Relaxed structures from a DFT study of As on Y's site in Y2O3 (Ia-3)

They can include metastable forms and reference structures, such as a clean host or a free molecule. Learned potentials proposed many of the starting structures, and made any amorphous part.

A periodic cell (AsO96Y63, charge -3, atomic moments summing to 0.6 μB), relaxed in r2SCAN:
160
Lattice="-10.6087 -10.6087 0 -10.6087 0 -10.6087 0 -10.6087 -10.6087" pbc="T T T"
O -12.347 -12.155 -19.926
O -14.89 -14.435 -19.839
O -17.264 -16.923 -19.696
Y -13.602 -15.905 -18.565
Y -12.923 -10.572 -18.597
Y -10.566 -8.014 -18.286
Y -15.882 -13.238 -18.222
O -17.263 -14.854 -17.395
O -14.539 -11.629 -17.371
O -16.926 -19.676 -17.272
O -14.85 -17.371 -17.257
O -9.184 -9.552 -17.322
O -11.634 -12.101 -17.212
O -19.689 -17.275 -16.961
O -14.398 -14.51 -16.949
O -12.053 -9.239 -16.873
Y -15.919 -21.21 -15.92
Y -13.253 -18.208 -15.884
Y -15.897 -15.881 -15.887
Y -10.601 -15.911 -15.903
Y -18.57 -13.607 -15.931
Y -13.248 -12.884 -15.899
Y -10.581 -10.606 -15.914
Y -7.948 -8.275 -15.899
O -14.44 -19.823 -14.887
O -17.397 -17.247 -14.852
O -12.092 -14.519 -14.86
O -14.434 -9.229 -14.871
O -9.089 -11.993 -14.846
O -11.642 -17.376 -14.529
O -19.835 -14.927 -14.496
O -16.951 -14.378 -14.517
O -14.86 -12.086 -14.516
O -9.542 -9.104 -14.507
O -11.654 -6.814 -14.543
O -14.525 -16.939 -14.394
O -9.225 -14.866 -14.418
O -11.969 -11.641 -14.381
O -6.685 -9.555 -14.414
Y -15.924 -18.555 -13.601
Y -10.597 -13.253 -13.602
Y -13.591 -10.593 -13.26
Y -8.295 -10.604 -13.259
Y -2.996 -10.592 -13.263
Y -12.937 -5.316 -13.283
Y -12.898 -15.894 -13.241
Y -18.224 -15.847 -13.238
Y -10.612 -18.573 -12.922
Y -5.31 -13.27 -12.938
Y -15.902 -13.231 -12.882
Y -10.598 -7.95 -12.924
O -12.15 -19.933 -12.336
O -19.766 -12.596 -12.316
O -9.222 -16.903 -12.063
O -14.515 -14.856 -12.089
O -6.697 -11.674 -12.118
O -17.191 -11.586 -12.104
O -11.967 -9.558 -12.101
O -9.223 -6.345 -12.123
O -11.639 -14.381 -11.977
O -9.565 -12.092 -11.98
O -14.826 -9.083 -11.997
O -4.366 -9.145 -11.999
O -6.356 -6.77 -11.989
O -11.686 -3.823 -12.027
O -6.805 -14.533 -11.653
O -3.836 -12.002 -11.679
O -12.101 -6.685 -11.681
O -12.1 -17.217 -11.624
O -17.353 -14.513 -11.609
O -14.363 -11.97 -11.647
O -9.109 -9.226 -11.649
Y -2.645 -8.305 -10.655
Y -15.91 -15.905 -10.602
Y -10.6 -15.9 -10.599
Y -13.252 -13.598 -10.598
Y -18.59 -12.904 -10.564
Y -7.957 -12.914 -10.61
Y -15.876 -10.581 -10.604
Y -10.599 -10.6 -10.61
Y -5.314 -10.622 -10.619
Y -13.236 -8.287 -10.612
Y -7.958 -7.601 -10.615
Y -10.607 -5.283 -10.64
Y -13.265 -2.986 -10.605
Y -7.961 -18.228 -10.537
As -20.182 -10.249 -10.227
O -9.107 -14.5 -9.557
O -12.091 -11.974 -9.569
O -6.838 -9.236 -9.573
O -17.228 -9.142 -9.573
O -14.398 -6.673 -9.567
O -3.847 -6.684 -9.581
O -9.134 -3.974 -9.583
O -9.55 -17.317 -9.206
O -14.861 -14.418 -9.226
O -6.363 -12.116 -9.229
O -16.874 -12.038 -9.223
O -11.625 -9.11 -9.236
O -9.577 -6.811 -9.245
O -12.001 -4.362 -9.16
O -11.989 -14.849 -9.098
O -9.232 -11.64 -9.117
O -4.016 -9.607 -9.126
O -14.469 -9.534 -9.105
O -1.353 -8.855 -9.058
O -6.698 -6.349 -9.118
O -9.102 -1.309 -8.748
Y -10.608 -13.25 -8.302
Y -5.312 -7.973 -8.324
Y -15.863 -7.931 -8.287
Y -10.696 -2.66 -8.276
Y -8.287 -15.89 -7.952
Y -12.904 -10.601 -7.959
Y -7.616 -10.609 -7.956
Y -18.207 -10.526 -7.992
Y -8.328 -5.301 -7.971
Y -2.992 -5.339 -7.972
Y -10.61 -7.948 -7.612
Y -5.31 -2.631 -7.618
O -14.526 -11.643 -6.808
O -9.246 -9.568 -6.818
O -1.375 -6.363 -6.811
O -11.985 -6.34 -6.785
O -6.697 -4.259 -6.821
O -9.568 -14.416 -6.703
O -11.668 -12.107 -6.694
O -6.36 -9.118 -6.686
O -4.268 -6.818 -6.698
O -9.588 -3.848 -6.67
O -6.786 -11.988 -6.359
O -12.121 -9.211 -6.36
O -3.828 -3.945 -6.36
O -9.118 -6.696 -6.347
O -6.774 -1.37 -6.331
Y -10.613 -15.947 -5.345
Y -13.277 -12.93 -5.317
Y -10.635 -10.604 -5.3
Y -5.31 -10.609 -5.298
Y -7.978 -8.333 -5.292
Y -2.637 -7.629 -5.323
Y -5.322 -5.324 -5.325
Y -7.964 -2.986 -5.337
O -9.151 -11.985 -4.401
O -6.818 -6.701 -4.263
O -1.528 -3.977 -4.317
O -9.594 -9.135 -3.957
O -4.287 -1.512 -3.958
O -6.356 -3.827 -3.948
O -12.009 -11.679 -3.831
O -6.703 -9.598 -3.82
O -3.949 -6.362 -3.829
Y -10.606 -13.314 -3.052
Y -5.33 -7.973 -2.994
Y -8.311 -10.726 -2.64
Y -7.617 -5.314 -2.64
O -3.957 -4.285 -1.526
O -6.339 -6.794 -1.377
O -8.937 -9.111 -1.241
Y -5.305 -5.308 -0.008

A periodic cell (AsO48Y31, charge +1, net moment 1 μB), relaxed in HSE06:
80
Lattice="0 0 -10.6087 0 10.6087 0 10.6087 0 0" pbc="T T T"
Y 5.321 10.605 -10.601
As 0.121 0.124 -10.486
Y 2.671 3.027 -10.541
O 3.857 1.405 -9.56
O 6.813 3.925 -9.572
O 1.485 6.77 -9.543
O 9.103 9.206 -9.523
O 9.876 1.29 -9.375
O 1.232 9.877 -9.32
O 1.049 3.858 -9.204
O 6.347 6.809 -9.235
O 4.184 9.144 -9.213
O 6.769 1.066 -9.123
O 3.92 4.269 -9.116
O 9.243 6.358 -9.113
Y 5.345 2.672 -8.305
Y 10.567 7.963 -8.332
Y 7.615 5.316 -7.956
Y 8.32 10.556 -7.95
Y 3.027 0.068 -7.938
Y 2.304 5.346 -7.937
Y 0.068 2.671 -7.582
Y 5.296 7.961 -7.612
O 1.405 1.049 -6.751
O 9.245 4.253 -6.805
O 3.923 6.364 -6.784
O 6.693 9.567 -6.804
O 4.269 1.493 -6.689
O 6.363 3.825 -6.686
O 1.037 6.814 -6.685
O 9.589 9.122 -6.672
O 9.143 1.397 -6.425
O 6.788 6.691 -6.353
O 3.803 9.246 -6.356
O 1.493 3.92 -6.34
Y 10.604 0.008 -5.288
Y 2.672 2.304 -5.264
Y 7.96 2.997 -5.312
Y 5.309 5.31 -5.299
Y 10.602 5.321 -5.299
Y 2.652 7.615 -5.292
Y 7.957 8.298 -5.302
Y 5.31 10.602 -5.288
O 6.808 1.373 -4.261
O 9.11 6.682 -4.254
O 1.495 9.244 -4.253
O 3.824 3.923 -4.245
O 9.567 3.805 -3.916
O 4.255 6.79 -3.918
O 6.354 9.11 -3.926
O 3.924 1.037 -3.796
O 1.066 1.486 -3.839
O 6.691 4.256 -3.82
O 1.374 6.347 -3.801
O 9.23 9.568 -3.824
Y 5.316 2.653 -2.994
Y 10.599 7.964 -2.982
Y 8.297 5.306 -2.652
Y 2.997 5.297 -2.648
Y 2.277 10.566 -2.646
Y 7.627 10.599 -2.644
Y 10.556 2.658 -2.289
Y 5.306 7.956 -2.311
O 9.206 1.085 -1.504
O 1.396 4.184 -1.466
O 6.683 6.355 -1.499
O 3.937 9.589 -1.486
O 6.357 1.496 -1.366
O 4.252 3.804 -1.364
O 9.568 6.785 -1.379
O 1.087 9.102 -1.405
O 9.122 3.936 -1.019
O 3.804 6.693 -1.041
O 6.784 9.23 -1.041
O 1.288 1.233 -0.732
Y 2.658 8.32 -0.053
Y 7.962 2.277 -0.042
Y 0.007 5.321 -0.005
Y 5.32 5.311 -0.008
Y 7.964 7.627 -0.011

A periodic cell (AsO48Y31, charge -3, net moment 1 μB), relaxed in HSE06 with forces of up to 0.12 eV/Å left:
80
Lattice="0 0 -10.6087 0 10.6087 0 10.6087 0 0" pbc="T T T"
Y 2.641 2.989 -10.552
Y 7.953 7.616 -10.595
Y 2.611 8.305 -10.574
As 1.042 0.347 -10.231
O 3.952 1.451 -9.581
O 6.777 3.921 -9.584
O 1.47 6.658 -9.572
O 8.875 9.055 -9.323
O 1.044 3.875 -9.224
O 6.326 6.77 -9.226
O 4.313 9.156 -9.225
O 6.656 1.019 -9.123
O 9.292 1.727 -9.076
O 3.928 4.279 -9.097
O 9.205 6.26 -9.146
O 1.484 9.313 -8.768
Y 5.343 2.646 -8.32
Y 10.519 7.95 -8.285
Y 8.307 0.026 -7.997
Y 2.995 0.068 -7.995
Y 2.282 5.317 -7.968
Y 7.608 5.271 -7.976
Y 0.025 2.594 -7.677
Y 5.315 7.987 -7.618
O 9.223 4.245 -6.797
O 3.926 6.353 -6.807
O 6.678 9.58 -6.774
O 1.397 1.046 -6.733
O 4.269 1.519 -6.674
O 6.355 3.817 -6.671
O 1.01 6.751 -6.692
O 9.555 9.102 -6.62
O 1.512 3.914 -6.354
O 6.789 6.679 -6.356
O 9.133 1.375 -6.282
O 3.837 9.223 -6.345
Y 2.631 7.606 -5.353
Y 2.629 2.281 -5.282
Y 7.971 2.984 -5.299
Y 5.293 5.303 -5.304
Y 10.604 5.262 -5.337
Y 7.946 8.312 -5.303
Y 5.285 10.6 -5.308
Y 10.601 10.602 -5.303
O 1.47 9.212 -4.372
O 6.755 1.384 -4.282
O 9.085 6.638 -4.306
O 3.797 3.932 -4.25
O 1.027 1.466 -3.935
O 9.564 3.816 -3.932
O 1.382 6.285 -3.888
O 4.251 6.805 -3.931
O 6.326 9.105 -3.94
O 3.898 1.009 -3.82
O 6.664 4.252 -3.811
O 9.217 9.533 -3.8
Y 5.263 2.634 -2.995
Y 0.008 7.9 -3.049
Y 7.619 0.02 -2.655
Y 8.293 5.3 -2.654
Y 2.987 5.343 -2.624
Y 2.287 10.489 -2.633
Y 10.607 2.637 -2.322
Y 5.3 7.969 -2.295
O 9.081 1.277 -1.732
O 1.417 8.635 -1.688
O 1.387 4.309 -1.476
O 6.664 6.328 -1.512
O 3.998 9.593 -1.507
O 6.286 1.482 -1.403
O 4.258 3.836 -1.385
O 9.53 6.803 -1.41
O 1.672 1.5 -1.239
O 6.814 9.218 -1.069
O 9.117 3.98 -1.048
O 3.85 6.693 -1.009
Y 5.324 0.007 -0.008
Y 7.991 2.293 -0.048
Y 0.001 5.326 -0.022
Y 5.299 5.298 -0.004

A periodic cell (AsO48Y31, charge -4), relaxed in HSE06 with forces of up to 0.15 eV/Å left:
80
Lattice="0 0 -10.6087 0 10.6087 0 10.6087 0 0" pbc="T T T"
Y 2.645 2.983 -10.554
Y 7.944 7.612 -10.591
Y 2.602 8.343 -10.542
As 1.196 0.263 -10.295
O 4.008 1.518 -9.59
O 6.77 3.926 -9.582
O 1.458 6.649 -9.569
O 8.831 9.04 -9.295
O 1.042 3.865 -9.224
O 9.194 6.244 -9.15
O 6.327 6.764 -9.217
O 4.349 9.157 -9.222
O 6.647 1.001 -9.134
O 3.932 4.301 -9.089
O 9.195 1.819 -9.012
O 1.504 9.233 -8.655
Y 5.351 2.648 -8.313
Y 10.502 7.947 -8.267
Y 2.984 0.077 -8.06
Y 8.297 0.041 -7.998
Y 2.276 5.315 -7.973
Y 7.607 5.266 -7.972
Y 0.022 2.591 -7.682
Y 5.32 7.995 -7.612
O 9.22 4.245 -6.786
O 3.922 6.353 -6.807
O 6.677 9.589 -6.764
O 1.396 1.05 -6.747
O 4.266 1.52 -6.675
O 6.361 3.823 -6.657
O 0.998 6.736 -6.689
O 9.544 9.104 -6.609
O 1.506 3.912 -6.355
O 6.787 6.68 -6.351
O 9.132 1.372 -6.26
O 3.849 9.213 -6.34
Y 2.622 7.613 -5.365
Y 2.617 2.271 -5.283
Y 7.972 2.982 -5.288
Y 5.285 5.303 -5.301
Y 10.605 5.252 -5.335
Y 7.945 8.315 -5.301
Y 0.002 10.6 -5.303
Y 5.266 10.602 -5.309
O 1.464 9.208 -4.375
O 6.738 1.392 -4.286
O 3.786 3.938 -4.251
O 9.08 6.632 -4.306
O 1.005 1.466 -3.949
O 9.561 3.818 -3.926
O 1.381 6.274 -3.909
O 4.249 6.81 -3.938
O 6.329 9.107 -3.946
O 3.884 1.01 -3.823
O 6.658 4.255 -3.805
O 9.213 9.531 -3.792
Y 0.01 7.887 -3.061
Y 5.241 2.636 -2.999
Y 7.606 0.025 -2.662
Y 8.295 5.296 -2.65
Y 2.978 5.374 -2.611
Y 2.29 10.46 -2.568
Y 0.008 2.627 -2.311
Y 5.309 7.962 -2.297
O 9.05 1.297 -1.752
O 1.501 8.494 -1.75
O 4.051 9.588 -1.559
O 1.379 4.342 -1.479
O 6.674 6.321 -1.504
O 6.267 1.487 -1.413
O 4.254 3.852 -1.389
O 9.524 6.808 -1.411
O 1.732 1.571 -1.32
O 6.828 9.221 -1.073
O 9.116 3.984 -1.045
O 3.875 6.699 -1.004
Y 7.979 2.304 -0.052
Y 5.298 0.016 -0.019
Y 0.003 5.33 -0.021
Y 5.291 5.305 0.001

A periodic cell (AsO48Y31, charge +1, net moment 1 μB), relaxed in DD-RSH-CAM:
80
Lattice="0 0 -10.6087 0 10.6087 0 10.6087 0 0" pbc="T T T"
Y 2.68 3.046 -10.531
As 0.165 0.169 -10.441
O 3.865 1.413 -9.558
O 6.8 3.924 -9.573
O 1.473 6.781 -9.537
O 9.059 9.166 -9.462
O 9.9 1.271 -9.386
O 1.221 9.902 -9.34
O 1.051 3.864 -9.197
O 6.346 6.8 -9.229
O 4.18 9.157 -9.208
O 6.78 1.073 -9.136
O 3.916 4.271 -9.12
O 9.237 6.343 -9.117
Y 5.351 2.672 -8.312
Y 10.541 7.947 -8.327
Y 7.609 5.312 -7.956
Y 3.046 0.078 -7.929
Y 2.296 5.351 -7.938
Y 8.31 10.548 -7.942
Y 0.078 2.681 -7.563
Y 5.294 7.959 -7.608
O 9.244 4.253 -6.794
O 3.917 6.363 -6.78
O 6.695 9.56 -6.794
O 1.412 1.052 -6.745
O 4.271 1.489 -6.692
O 6.363 3.829 -6.692
O 1.036 6.801 -6.685
O 9.584 9.123 -6.663
O 9.156 1.4 -6.429
O 6.783 6.694 -6.356
O 3.814 9.244 -6.357
O 1.489 3.917 -6.338
Y 10.604 -0.001 -5.288
Y 2.671 2.296 -5.258
Y 7.959 3.001 -5.315
Y 5.311 5.312 -5.298
Y 10.603 5.32 -5.294
Y 2.653 7.609 -5.297
Y 7.957 8.297 -5.291
Y 5.315 10.603 -5.288
O 6.8 1.38 -4.263
O 9.116 6.681 -4.255
O 1.492 9.237 -4.268
O 3.829 3.917 -4.246
O 9.56 3.814 -3.913
O 4.253 6.784 -3.915
O 6.355 9.117 -3.928
O 3.924 1.036 -3.808
O 1.072 1.474 -3.828
O 6.694 4.252 -3.825
O 1.379 6.346 -3.81
O 9.23 9.565 -3.825
Y 5.312 2.653 -3
Y 10.603 7.96 -2.984
Y 3.001 5.294 -2.651
Y 8.296 5.318 -2.652
Y 2.281 10.541 -2.663
Y 7.626 10.603 -2.649
Y 10.547 2.666 -2.298
Y 5.317 7.958 -2.312
O 9.167 1.145 -1.547
O 1.4 4.18 -1.453
O 6.681 6.355 -1.492
O 3.946 9.585 -1.486
O 6.343 1.493 -1.371
O 4.253 3.815 -1.365
O 9.565 6.784 -1.379
O 1.149 9.056 -1.446
O 9.123 3.946 -1.024
O 3.814 6.696 -1.049
O 6.784 9.231 -1.044
O 1.268 1.222 -0.708
Y 7.946 2.282 -0.067
Y 2.667 8.311 -0.061
Y -0.001 5.32 -0.005
Y 5.32 5.316 -0.006
Y 7.96 7.626 -0.006
Y 5.32 10.603 -0.001

A periodic cell (AsO48Y31, charge -3, net moment 1 μB), relaxed in DD-RSH-CAM with forces of up to 0.21 eV/Å left:
80
Lattice="0 0 -10.6087 0 10.6087 0 10.6087 0 0" pbc="T T T"
Y 2.641 2.995 -10.553
Y 7.951 7.61 -10.588
Y 2.618 8.296 -10.588
As 1.061 0.35 -10.248
O 3.951 1.451 -9.58
O 6.763 3.922 -9.575
O 1.462 6.661 -9.573
O 8.854 9.039 -9.294
O 1.044 3.877 -9.22
O 9.205 6.257 -9.151
O 6.327 6.759 -9.222
O 4.309 9.155 -9.219
O 6.651 1.02 -9.135
O 9.259 1.752 -9.051
O 3.924 4.277 -9.109
O 1.487 9.311 -8.786
Y 5.335 2.642 -8.323
Y 10.519 7.953 -8.28
Y 8.295 0.03 -7.992
Y 2.996 0.056 -7.994
Y 2.279 5.313 -7.971
Y 7.605 5.274 -7.972
Y 0.019 2.599 -7.667
Y 5.32 7.984 -7.613
O 9.217 4.248 -6.784
O 3.922 6.354 -6.8
O 6.677 9.575 -6.761
O 1.398 1.046 -6.73
O 4.261 1.502 -6.679
O 6.356 3.821 -6.676
O 1.019 6.745 -6.696
O 9.557 9.118 -6.62
O 1.501 3.914 -6.355
O 6.782 6.683 -6.354
O 9.14 1.381 -6.276
O 3.847 9.216 -6.344
Y 2.634 7.599 -5.35
Y 2.628 2.28 -5.288
Y 7.971 2.99 -5.296
Y 5.297 5.302 -5.305
Y 10.603 5.269 -5.337
Y 7.953 8.316 -5.304
Y 5.288 10.6 -5.307
Y 10.6 10.605 -5.299
O 1.467 9.209 -4.376
O 6.747 1.39 -4.282
O 9.094 6.644 -4.299
O 3.808 3.925 -4.25
O 1.036 1.459 -3.928
O 9.563 3.829 -3.932
O 1.389 6.286 -3.895
O 4.253 6.795 -3.927
O 6.332 9.113 -3.937
O 3.898 1.016 -3.831
O 6.672 4.254 -3.817
O 9.215 9.532 -3.802
Y 0.015 7.898 -3.054
Y 5.271 2.635 -3.001
Y 7.613 0.026 -2.659
Y 8.303 5.304 -2.651
Y 2.994 5.338 -2.629
Y 2.296 10.487 -2.638
Y 10.601 2.639 -2.326
Y 5.309 7.967 -2.291
O 9.055 1.307 -1.747
O 1.442 8.625 -1.71
O 1.393 4.306 -1.472
O 6.672 6.33 -1.502
O 4 9.586 -1.504
O 6.276 1.47 -1.405
O 4.256 3.839 -1.39
O 9.533 6.8 -1.409
O 1.664 1.497 -1.235
O 6.813 9.216 -1.07
O 9.126 3.981 -1.048
O 3.862 6.688 -1.019
Y 5.318 0 -0.004
Y 7.984 2.301 -0.047
Y 0.001 5.321 -0.02
Y 5.301 5.299 -0.006

A periodic cell (AsO48Y31, charge -4), relaxed in DD-RSH-CAM with forces of up to 0.23 eV/Å left:
80
Lattice="0 0 -10.6087 0 10.6087 0 10.6087 0 0" pbc="T T T"
Y 2.648 2.989 -10.556
Y 5.289 5.304 -10.607
Y 7.943 7.606 -10.589
Y 2.601 8.338 -10.549
As 1.202 0.289 -10.299
O 4.013 1.52 -9.587
O 6.76 3.92 -9.583
O 1.452 6.649 -9.569
O 8.815 9.026 -9.271
O 1.048 3.869 -9.218
O 9.191 6.242 -9.157
O 6.329 6.755 -9.214
O 4.343 9.164 -9.218
O 6.65 1 -9.142
O 3.927 4.295 -9.093
O 9.177 1.836 -8.998
O 1.505 9.227 -8.665
Y 5.355 2.645 -8.318
Y 10.503 7.945 -8.265
Y 2.98 0.071 -8.059
Y 8.295 0.043 -7.993
Y 2.275 5.318 -7.973
Y 7.604 5.261 -7.975
Y 0.017 2.596 -7.673
Y 5.323 7.996 -7.609
O 9.214 4.247 -6.775
O 3.922 6.354 -6.799
O 6.681 9.59 -6.758
O 1.399 1.055 -6.741
O 4.26 1.512 -6.682
O 6.363 3.827 -6.66
O 1.003 6.732 -6.691
O 9.548 9.113 -6.609
O 1.504 3.91 -6.357
O 6.784 6.683 -6.355
O 9.14 1.379 -6.258
O 3.855 9.206 -6.343
Y 2.626 7.609 -5.363
Y 2.619 2.268 -5.282
Y 7.975 2.987 -5.285
Y 5.29 5.304 -5.301
Y 10.605 5.253 -5.335
Y 7.949 8.32 -5.301
Y 0 10.604 -5.3
Y 5.264 10.6 -5.311
O 1.458 9.205 -4.38
O 6.73 1.395 -4.286
O 3.799 3.934 -4.25
O 9.086 6.635 -4.303
O 1.012 1.463 -3.943
O 9.562 3.826 -3.92
O 1.387 6.276 -3.915
O 4.25 6.799 -3.934
O 6.331 9.11 -3.945
O 3.88 1.012 -3.829
O 6.664 4.253 -3.809
O 9.21 9.532 -3.797
Y 0.014 7.887 -3.066
Y 5.244 2.632 -3.003
Y 7.598 0.025 -2.665
Y 8.303 5.298 -2.645
Y 2.984 5.37 -2.613
Y 2.29 10.459 -2.573
Y 0.005 2.63 -2.312
Y 5.309 7.962 -2.295
O 9.031 1.32 -1.77
O 1.511 8.495 -1.76
O 4.046 9.582 -1.555
O 1.387 4.337 -1.472
O 6.676 6.322 -1.498
O 6.263 1.476 -1.417
O 4.253 3.856 -1.395
O 9.528 6.804 -1.412
O 1.723 1.567 -1.315
O 6.824 9.213 -1.076
O 9.123 3.982 -1.044
O 3.88 6.699 -1.011
Y 7.974 2.305 -0.054
Y 5.301 0.014 -0.02
Y 0.004 5.327 -0.02
